Simulation summary

Task: estimate the PBEsol result for Ta2V in I4/mmm.
Answer: calculated bandgap 0.00 eV

Q: What does HSE06 give for In2NP in Pmc21 (remark: doubtful: the step to a band edge, which was taken from another method's bands, may not hold here)?
A: The calculated bandgap is 0.00 eV.

Task: estimate the PBEsol result for a nanosheet of Nb3MoS8 in R3m (2-layer slab).
Answer: calculated bandgap 0.00 eV

Task: estimate the PBE result for a nanosheet of MgSn5O6.
Answer: calculated bandgap 2.65 eV

Q: What does HSE06@PBE give for a (11-20) slab of ordered AlP0.5As0.5 in R3m (film thickness 11.8 Å)?
A: The calculated bandgap is 1.75 eV.

Q: What does PBEsol give for a (100) slab of CaMnSn in P4/nmm (film thickness 11.1 Å) (remark: not the ground state)?
A: The calculated bandgap is 0.00 eV.

Task: estimate the HSE06@PBE result for a nanosheet of Sb2Se3 (antimony selenide) in Pnma (1-layer).
Answer: calculated bandgap 1.33 eV
When bulk Sb2Se3 (orthorhombic, Pnma) is measured, the band gap is 1.2 eV.

Task: estimate the PBE0@PBE result for a (010) slab of Na2Te (sodium telluride) in Pnma (film thickness 4.8 Å).
Answer: calculated bandgap 3.12 eV

Q: What does PBEsol give for the (11-20) surface of In2Ga3As5 in R3m (6.2 Å film)?
A: The calculated bandgap is 0.28 eV.
As measured, Ga0.6In0.4As (alloy, F-43m) has a band gap of 0.9 eV (polycrystal, direct, n-type, extrapolated to 0 K, optical absorption).

Q: What does MS2 give for Pt3IrSi4 in Cm?
A: The calculated bandgap is 0.00 eV.

Task: estimate the HSEsol result for a nanosheet of AuI (gold(I) iodide) in P4_2/ncm (3-layer slab).
Answer: calculated bandgap 2.25 eV

Task: estimate the PBE result for ordered BeSi0.5Ge0.5As2 in I-4.
Answer: calculated bandgap 0.58 eV

Task: estimate the PBE0 result for SnSi2O6 in C222.
Answer: calculated bandgap 5.89 eV

Q: What does PBEsol give for a (111) slab of Cu3Au-type TiZn3 (film thickness 4.5 Å)?
A: The calculated bandgap is 0.00 eV.

Q: What does PBE give for a (110) slab of B1 zinc oxide (film thickness 6.0 Å) (remark: doubtful: the gap is so narrow that the bands may be crossed or inverted)?
A: The calculated bandgap is 0.10 eV.
In experiments on bulk ZnO (phase not stated), the band gap is 3.2 eV (near room temperature).

Task: estimate the PBE result for a nanosheet of InI (indium(I) iodide) in Cmcm (3-layer slab).
Answer: calculated bandgap 1.53 eV

Task: estimate the PBE0 result for a nanosheet of ordered Cd0.5Mg0.5Cl2 in C2/m (2-layer slab).
Answer: calculated bandgap 6.26 eV

Task: estimate the rev-vdW-DF2 result for CrSiTe3 (chromium silicon telluride) in R-3.
Answer: calculated bandgap 0.41 eV
As measured, it has a band gap of 0.4 eV (layered rhombohedral R-3, single crystal, 300 K, UV-visible absorption).

Q: What does HSE06@PBE give for a (001) slab of MgO (magnesium oxide) in Fm-3m (film thickness 17.0 Å)?
A: The calculated bandgap is 5.15 eV.
As measured, bulk MgO (Fm-3m) has a band gap of 7.8 eV (direct).

Task: estimate the PBE result for a (11-20) slab of CsSbF6 (cesium hexafluoroantimonate) in R-3 (film thickness 11.3 Å).
Answer: calculated bandgap 5.50 eV

Task: estimate the PBE result for a (10-11) slab of Mo2N (dimolybdenum nitride) in R-3m (film thickness 9.8 Å).
Answer: calculated bandgap 0.00 eV
Measurements on bulk Mo2N (phase not stated) find a band gap of 0 eV (a metal, no gap).

Q: What does HSE06 give for a nanosheet of BN (boron nitride) in P-6m2 (2-layer slab)?
A: The calculated bandgap is 5.74 eV.
As measured, BN (P-6m2) has an optical gap of 5.83 eV (film, 1 layer, UV-vis absorption).

Q: What does PBEsol+D3(BJ) give for InAl2GaO6 in R3?
A: The calculated bandgap is 2.86 eV.

Task: estimate the HSE06@PBE result for a (10-10) slab of 4H-silicon carbide (d_slab = 10.7 Å, hydrogen termination).
Answer: calculated bandgap 3.57 eV
In the lab, bulk SiC (4H, P63mc) shows a band gap of 3.25 eV (300 K).